Simulation summary

hexagonal Y2O2S / HSE03 / calculated minimum direct band gap: 4.176 eV
CsLi3S2 (space group P-3m1), -1% biaxial strain in the (0001) plane / GW (G0W0 from LDA) / calculated minimum direct band gap: 4.655 eV
SnZnS2 (space group R3m) / HSE06@PBE / calculated minimum direct band gap: 1.721 eV
InGaAlP3 (space group P3m1), on the lattice of InGaAlAs3 / HSEsol / calculated minimum direct band gap: 1.381 eV
Mg4PbSiO8 (space group F-43m), +1% biaxial strain in the (111) plane / mBJ / calculated minimum direct band gap: 3.067 eV
CsRbCd2F6 (space group Fm-3m), -1% uniaxial strain along [111] / PW91 / calculated minimum direct band gap: 3.271 eV
HfSSe, isolated sheet / HSE06@PBE / calculated minimum direct band gap: 2.572 eV
Rb2Mg2SbBi (space group P4mm), on the lattice of K2Mg2SbBi / r2SCAN+SOC / calculated minimum direct band gap: 1.021 eV
NaLiTaNbO6 (space group R3) / HSE06@PBE / calculated minimum direct band gap: 5.128 eV
PAsO4 (space group Pnma), -3% biaxial strain in the (100) plane / GLLB-SC / calculated minimum direct band gap: 7.803 eV
GeSiO4 (space group Pc), -1.5% biaxial strain in the (001) plane / PBE0@PBE / calculated minimum direct band gap: 7.570 eV
In6Se7 (space group P21/m), +0.8% biaxial strain in the (001) plane / DFT (r2SCAN) / calculated minimum direct band gap: 0.230 eV; vs expt.: unstrained In6Se7 (P21/m): smallest direct gap = 0.77 eV (300 K, microthermoreflectance)
SrMg2P2 (space group P-3m1) / PBEsol+D3(BJ) / calculated minimum direct band gap: 2.078 eV
2H-CuAlO2 (space group P63/mmc), -1.2% biaxial strain in the (0001) plane / PBEsol+D3 / calculated minimum direct band gap: 2.541 eV
SiGe5N8 (space group Pm), +0.75% uniaxial strain along [001] / HSE06@PBE / calculated minimum direct band gap: 3.971 eV
Li2TaNbO6 (space group R3), -2% biaxial strain in the (0001) plane / DFT (PBEsol) / calculated minimum direct band gap: 3.564 eV